Computed values

With HSE06, we obtain for tetragonal TaAgF6 in P4_2/mcm, tetragonal a calculated least direct gap of 5.48 eV. Calculations on cubic ordered GaSb0.25As0.75 in P-43m, cubic with HSE06 yield a calculated least direct gap of 0.83 eV. Experimentally, GaSb0.25As0.75 (alloy, F-43m) has a band gap of 1.08 eV (film, 300 K, photoemission). Calculations on Sc2WO6 in P42/mnm with HSE06 yield a calculated least direct gap of 3.95 eV. With HSE06, we obtain for AlNbO4 in C2/m a calculated least direct gap of 3.23 eV. Calculations on tetragonal GaInCu2S4 in I-42m, tetragonal with HSE06 yield a calculated least direct gap of 1.47 eV. With HSE06, we obtain for triclinic LiC3H2N7·H2O in P-1, triclinic a calculated least direct gap of 5.75 eV. With HSE06, we obtain for CdBe2Se3 in Fdd2 a calculated least direct gap of 3.34 eV and a calculated band gap with spin-orbit coupling of 3.23 eV. With HSE06, we obtain for MgHgSe2 in I-42d a calculated least direct gap of 1.69 eV and a calculated band gap with spin-orbit coupling of 1.58 eV. With HSE06, we obtain for rhombohedral Sc6TeO12 in R-3, rhombohedral a calculated least direct gap of 5.40 eV. Calculations on rock salt LiCl with HSE06 yield a calculated least direct gap of 7.78 eV. As measured, it has a band gap of 9.5 eV (rock-salt, approximate). With HSE06, we obtain for C18H14O2N4 in C2/c a calculated least direct gap of 3.84 eV. With HSE06, we obtain for Na7O2Cl3 in I4/mmm a calculated least direct gap of 3.57 eV. With r2SCAN+U, we obtain for FeHoO3 perovskite (remark: 4f levels left out) a calculated least direct gap of 2.69 eV. In experiments on it, the band gap is 2.07 eV (orthorhombic GdFeO3-type perovskite, powder, 300 K, UV-Vis-NIR absorption). Calculations on rhombohedral InZnAsTe in R3m, rhombohedral with HSE06 yield a calculated least direct gap of 1.02 eV. Calculations on tetragonal HfBa2O4 in I4/mmm, tetragonal with HSE06 yield a calculated least direct gap of 5.05 eV and a calculated band gap with spin-orbit coupling of 4.85 eV. Calculations on cubic TiCaO3 in Pm-3m, cubic with HSE06 yield a calculated least direct gap of 3.91 eV. In experiments on TiCaO3 (orthorhombic perovskite, Pnma), the smallest direct gap is 3.5 eV (Gamma-Gamma, approximate).